CaRhNiGa₂ (I4̄m2, tetragonal) by r2SCAN meta-GGA (remark: doubtful) -> c-axis unscreened plasma energy 5.334 eV, ρλ product along [001] 11.69 10⁻¹⁶ Ω m²
palladium cobalt oxide (R3̄m, rhombohedral), keeping the RhPdO₂ lattice by GGA-PBEsol (remark: doubtful: two programs disagree under PBEsol) -> c-axis unscreened plasma energy 0.810 eV, ρλ product along [001] 97.18 10⁻¹⁶ Ω m²; vs experiment: CoPdO2 (R-3m): plasma energy 0.285 eV (along c, at room temperature, from a fit to reflectance spectra, on a single crystal)
SrAuGe₃ (I4mm, tetragonal), keeping the SrAuSn₃ lattice by r2SCAN meta-GGA (remark: doubtful) -> c-axis unscreened plasma energy 1.897 eV
SrAl (R3̄m, rhombohedral) by r2SCAN meta-GGA (remark: doubtful) -> c-axis unscreened plasma energy 1.339 eV
CaYSb (P4/nmm), on the lattice of CaScSb by r2SCAN meta-GGA (remark: doubtful) -> c-axis unscreened plasma energy 1.389 eV, ρλ product along [001] 74.87 10⁻¹⁶ Ω m²
La₂NCl (R3̄m, rhombohedral), keeping the La₂CCl lattice by r2SCAN meta-GGA (remark: doubtful: two programs disagree under PBEsol) -> c-axis unscreened plasma energy 0.581 eV, ρλ product along [001] 328.0 10⁻¹⁶ Ω m²
VAu (P4/nmm) by GGA-PBEsol -> c-axis unscreened plasma energy 3.281 eV, directionally averaged resistivity–mean free path product 9.274 10⁻¹⁶ Ω m², product of resistivity and electron mean free path in the ab plane 7.745 10⁻¹⁶ Ω m², ρλ product along [001] 15.32 10⁻¹⁶ Ω m², νH 0.399
BaPdAlGa (R3m, rhombohedral) by r2SCAN meta-GGA (remark: doubtful) -> c-axis unscreened plasma energy 2.966 eV, ρλ product along [001] 17.95 10⁻¹⁶ Ω m²
Mo₃RhPt₂ (P4/mmm, tetragonal), keeping the Ta₃RhPt₂ lattice by r2SCAN meta-GGA (remark: doubtful) -> c-axis unscreened plasma energy 3.934 eV
MoCu2 (P6/mmm) by GGA-PBEsol (remark: doubtful) -> c-axis unscreened plasma energy 6.832 eV
SrLiO₂ (P4/mmm, tetragonal), keeping the SrAgO₂ lattice by r2SCAN meta-GGA (remark: doubtful) -> c-axis unscreened plasma energy 1.098 eV, ρλ product along [001] 56.46 10⁻¹⁶ Ω m²
CdTi2Mo (P4/mmm), on the lattice of MgTi2Mo by GGA-PBEsol (remark: doubtful) -> c-axis unscreened plasma energy 4.087 eV
Sr₂NiCuAs₂ (P6̄m2, hexagonal), keeping the Sr₂NiCuP₂ lattice by r2SCAN meta-GGA (remark: doubtful: two programs disagree under PBEsol) -> c-axis unscreened plasma energy 0.135 eV, ρλ product along [001] 19620 10⁻¹⁶ Ω m²
SrZrCu₂Zn₂ (P3̄m1, trigonal) by GGA-PBEsol (remark: doubtful) -> c-axis unscreened plasma energy 1.897 eV, ρλ product along [001] 50.33 10⁻¹⁶ Ω m²
Nb₂AlC (R3̄m, rhombohedral) by r2SCAN meta-GGA (remark: doubtful) -> c-axis unscreened plasma energy 4.436 eV
bcc elemental tantalum, -1% uniaxial deformation along [001] by DFT-LDA -> c-axis unscreened plasma energy 9.162 eV, directionally averaged resistivity–mean free path product 4.161 10⁻¹⁶ Ω m², product of resistivity and electron mean free path in the ab plane 4.225 10⁻¹⁶ Ω m², ρλ product along [001] 4.040 10⁻¹⁶ Ω m²; vs experiment: unstrained Ta (Im-3m): plasma energy 6.2 eV
MgTiPt₂ (P4/mmm, tetragonal) by GGA-PBEsol -> c-axis unscreened plasma energy 5.938 eV, directionally averaged resistivity–mean free path product 11.21 10⁻¹⁶ Ω m², product of resistivity and electron mean free path in the ab plane 11.77 10⁻¹⁶ Ω m², ρλ product along [001] 10.23 10⁻¹⁶ Ω m², νH 0.281, longitudinal sound velocity vl (polycrystalline) 4.590 km/s
SrAgZnGa (R3m, rhombohedral), keeping the SrPdZnGa lattice by r2SCAN meta-GGA (remark: doubtful) -> c-axis unscreened plasma energy 2.926 eV, ρλ product along [001] 38.08 10⁻¹⁶ Ω m²
SrAu₂Zn₂ (I4/mmm, tetragonal) by GGA-PBEsol (remark: doubtful) -> c-axis unscreened plasma energy 5.051 eV
Ta₂AuAl (I4/mmm, tetragonal) by SOGGA (remark: doubtful) -> c-axis unscreened plasma energy 3.907 eV
YHf₂ (R3̄m, rhombohedral) by r2SCAN meta-GGA (remark: doubtful) -> c-axis unscreened plasma energy 2.984 eV
Ta2AsP (R3m) by r2SCAN meta-GGA (remark: doubtful) -> c-axis unscreened plasma energy 5.062 eV, ρλ product along [001] 9.742 10⁻¹⁶ Ω m²
BaCaZn₂Ag₂ (P3̄m1, trigonal) by GGA-PBEsol (remark: doubtful) -> c-axis unscreened plasma energy 2.689 eV, ρλ product along [001] 30.81 10⁻¹⁶ Ω m²
SrAu₂Al₂ (I4/mmm, tetragonal) by r2SCAN meta-GGA (remark: doubtful) -> c-axis unscreened plasma energy 4.641 eV
HfTiTaPd (P4mm, tetragonal) by r2SCAN meta-GGA (remark: doubtful) -> c-axis unscreened plasma energy 3.659 eV, ρλ product along [001] 15.09 10⁻¹⁶ Ω m²
TaIrNiZn (I4̄m2, tetragonal) by r2SCAN meta-GGA (remark: doubtful) -> c-axis unscreened plasma energy 1.256 eV
WCu₅ (P6̄2m, hexagonal), keeping the WRu₅ lattice by r2SCAN meta-GGA (remark: doubtful) -> c-axis unscreened plasma energy 2.906 eV
W₂IrPt (P4/mmm, tetragonal) by GGA-PBEsol -> c-axis unscreened plasma energy 4.231 eV, directionally averaged resistivity–mean free path product 9.111 10⁻¹⁶ Ω m², product of resistivity and electron mean free path in the ab plane 7.327 10⁻¹⁶ Ω m², ρλ product along [001] 17.77 10⁻¹⁶ Ω m², relative energy vs. the Pmm2 polymorph 46.40 meV/atom, νH 0.267
RhPdZnAl (P4mm, tetragonal) by r²SCAN+D3(BJ)-ATM (remark: doubtful) -> c-axis unscreened plasma energy 4.692 eV
NiIr₂ (P3̄m1, trigonal), keeping the RuIr₂ lattice by r2SCAN meta-GGA -> c-axis unscreened plasma energy 6.757 eV, directionally averaged resistivity–mean free path product 5.768 10⁻¹⁶ Ω m², product of resistivity and electron mean free path in the ab plane 5.630 10⁻¹⁶ Ω m², ρλ product along [001] 6.065 10⁻¹⁶ Ω m²
MoRhPt (I4mm, tetragonal) by GGA-PBEsol (remark: doubtful) -> c-axis unscreened plasma energy 4.347 eV
SrIn2H2 (P-3m1) by GGA-PBEsol (remark: doubtful) -> c-axis unscreened plasma energy 1.497 eV, ρλ product along [001] 109.6 10⁻¹⁶ Ω m²